Calculated properties

With HSE06+D3(BJ), we obtain for Sr2SI2 [C2/m, No. 12] a calculated band gap of 3.85 eV. With TM, we obtain for a (10-10)-oriented surface of ScZr2N3 [P-3m1, No. 164] (5.5 Å film) a calculated band gap of 0.00 eV. With HSE06, we obtain for a (010)-oriented film of indium monobismuthide (about 8 Å thick (on the ordered crystal's own axes), with Ga for the outermost In) a calculated band gap of 0.00 eV. Calculations on a (100)-oriented film of HfTi2Al2 (about 7 Å thick (on the ordered crystal's own axes)) with HSE12s yield a calculated band gap of 0.00 eV. With HSE06+D3(BJ), we obtain for AtCl3 [Cmc21, No. 36] (remark: doubtful: it relaxed to a cell whose proportions differ from the given one's by over 8%) a calculated band gap of 2.32 eV. Calculations on a (10-10)-oriented surface of Y6AlTe2 [P-62m, No. 189] (21.3 Å film) with HISS yield a calculated band gap of 0.00 eV. Calculations on a (010)-oriented surface of VWAsP [Pmn21, No. 31] (17.1 Å film) with HSE06 yield a calculated band gap of 0.00 eV. With HSE06, we obtain for GdNbO4 [P2/c] a calculated band gap of 4.89 eV. Experiment gives GdNbO4 (monoclinic fergusonite, C2/c) a band gap of 4.93 eV (powder, UV-vis diffuse reflectance). Calculations on a (100)-oriented surface of TiRh5Zn2 [I4/mmm, No. 139] (3.9 Å film) with PBEsol yield a calculated band gap of 0.00 eV. With HSEsol, we obtain for a (11-20)-oriented surface of YGaN2 [P3m1, No. 156] (3.5 Å film) a calculated band gap of 2.59 eV. Calculations on a (001)-oriented film of Y3Cu2Zn4 (about 8 Å thick (on the ordered crystal's own axes), with La for the outermost Y) with HSE12s yield a calculated band gap of 0.00 eV. Calculations on CuAgZnSiS4 [I-4] with SCAN yield a calculated band gap of 1.93 eV. Calculations on a (100)-oriented surface of Na5HCl4 [I4/mmm, No. 139] (5.9 Å film) with HSE06 yield a calculated band gap of 3.75 eV. With HSEsol, we obtain for a (100)-oriented surface of Pb2SnS3 [Pmmn, No. 59] (12.4 Å film) a calculated band gap of 1.19 eV. With HSE06, we obtain for a (11-20)-oriented surface of Na4AgCl5 [R-3m, No. 166] (5.9 Å film) a calculated band gap of 4.02 eV. With HISS, we obtain for a (100)-oriented surface of AlB2N2P [I-4m2, No. 119] (5.9 Å film) (remark: doubtful: the cells may differ in a second way, such as a distortion that only some of them made, so their differences needn't come from the stated change) a calculated band gap of 2.10 eV. With PBEsol, we obtain for RuRhAlSi [F-43m, No. 216] a calculated band gap of 0.00 eV. With r2SCAN, we obtain for CaNiO3 [R-3c, No. 167] (remark: doubtful: the gap is so narrow that the bands may be crossed or inverted) a calculated band gap of 0.11 eV. With HISS, we obtain for a (110)-oriented surface of MnCo4Al5 [P4/mmm, No. 123] (4.0 Å film) a calculated band gap of 0.00 eV. With LDA, we obtain for PtPd3Te5Se3 [P1, No. 1] a calculated band gap of 0.00 eV. With PBEsol, we obtain for Ta3WCo6 [P1] a calculated band gap of 0.00 eV. With TASK, we obtain for a (100)-oriented surface of Pt8Sn [I4/mmm, No. 139] (8.4 Å film) a calculated band gap of 0.00 eV. With r2SCAN+SOC, we obtain for a (001)-oriented film of Ti2Rh3 (about 8 Å thick, with Ir for the outermost Rh) a calculated band gap of 0.00 eV. With HSE06, we obtain for a (100)-oriented surface of Pd5Zn2Al [I4/mmm, No. 139] (4.0 Å film) a calculated band gap of 0.00 eV. With HSE06, we obtain for a (100)-oriented surface of MnAg3S4 [I-42m, No. 121] (11.2 Å film) a calculated band gap of 0.00 eV. Calculations on Cu3AgTiTe4 [I222] with r2SCAN yield a calculated band gap of 1.07 eV. With HSE06, we obtain for a (010)-oriented surface of Sr2UCu2S5 [C2/m, No. 12] (5.9 Å film) a calculated band gap of 1.09 eV. Calculations on a (001)-oriented surface of RhSn4 [I41/acd, No. 142] (17.4 Å film) with WC yield a calculated band gap of 0.00 eV. Calculations on a (001)-oriented surface of BeTlBr3 [C2/m, No. 12] (5.4 Å film) with GW (G₀W₀@r2SCAN) yield a calculated band gap of 6.75 eV. With MS-B86bl, we obtain for TaMoN [P4/nmm, No. 129] a calculated band gap of 0.00 eV. With rev-vdW-DF2, we obtain for Ta4Pt [P-1, No. 2] a calculated band gap of 0.00 eV. Calculations on a 2D slab of HgPtCl6 [C2/m, No. 12] (1 layer) with HISS yield a calculated band gap of 3.13 eV.